Calculated properties

Within ensemble Monte Carlo (on r2SCAN's valleys corrected by HSE06), tetragonal MgZn3Se4 [No. 121] is found to have a drop in electron drift velocity from its peak to its value at twice the peak field of 31 %, a maximum electron drift velocity of 1.80 10⁷ cm/s, a field strength at which the electron drift velocity rises to 90% of its maximum of 32 kV/cm, a Monte Carlo electron mobility along the field of 640 cm2/V·s, a threshold field E_th for peak electron velocity of 41 kV/cm and an electron ⟨E⟩ at 20 kV/cm of 0.064 eV. In the lab, HfSiO4 (I41/amd) shows a Young's modulus of 297 GPa (powder, nanoindentation). Within DFT (r2SCAN), orthorhombic HfSiO4 (hafnium orthosilicate) [No. 65] is found to have a shear modulus of 143 GPa and a Young's modulus E of 365 GPa. Within DFT (r2SCAN), orthorhombic Y3SiS2 [No. 71] is found to have an incompressibility of 84 GPa. Within optB86b-vdW, La2TeI2 [R-3m] is found to have an enthalpy of formation of -1.5 eV per atom.